Calculated properties

triclinic SrCaMg4Al4N8 [No. 1], +1.5% isotropic strain within the (001) plane / SevenNet-l3i5+D3(BJ) (machine-learned potential) / volume: 12.3 Å³ per atom
monoclinic antimony phosphide (SbP) [No. 12], pressure: 2 GPa / r2SCAN / volume: 26.2 Å³ per atom
Ni2InBi [P4mm] / r2SCAN / volume: 17.7 Å³ per atom
hexagonal Cd3PtGa3Ge2 [No. 189] / PBEsol / volume: 18.8 Å³ per atom
trigonal Sr2In6Si [No. 164] / PBEsol / volume: 26.2 Å³ per atom
tetragonal Mg2Zr2PdPtIn2 [No. 115] / SevenNet-l3i5 (machine-learned potential) / volume: 19.7 Å³ per atom
NaNbO2 [P-6m2] / LAK / volume: 11.5 Å³ per atom [measured: NaNbO2 (P63/mmc): volume = 11.01 Å³/atom (diffraction)]
ZnIrCl6 [R-3] / SevenNet-l3i5 (machine-learned potential) / volume: 21.4 Å³ per atom
trigonal HfZrSbAs [No. 164] / mBEEF / volume: 21.4 Å³ per atom
tetragonal WMoRu2 [No. 123] / MS2 / volume: 14.6 Å³ per atom
tetragonal Ru2CoPt4Cu [No. 123], -1% isotropic strain within the (001) plane / rVV10 / volume: 14.6 Å³ per atom
cubic lead selenide (PbSe) [No. 217] / LDA / volume: 50.3 Å³ per atom [measured: PbSe (Fm-3m): volume = 28.71 Å³/atom (diffraction)]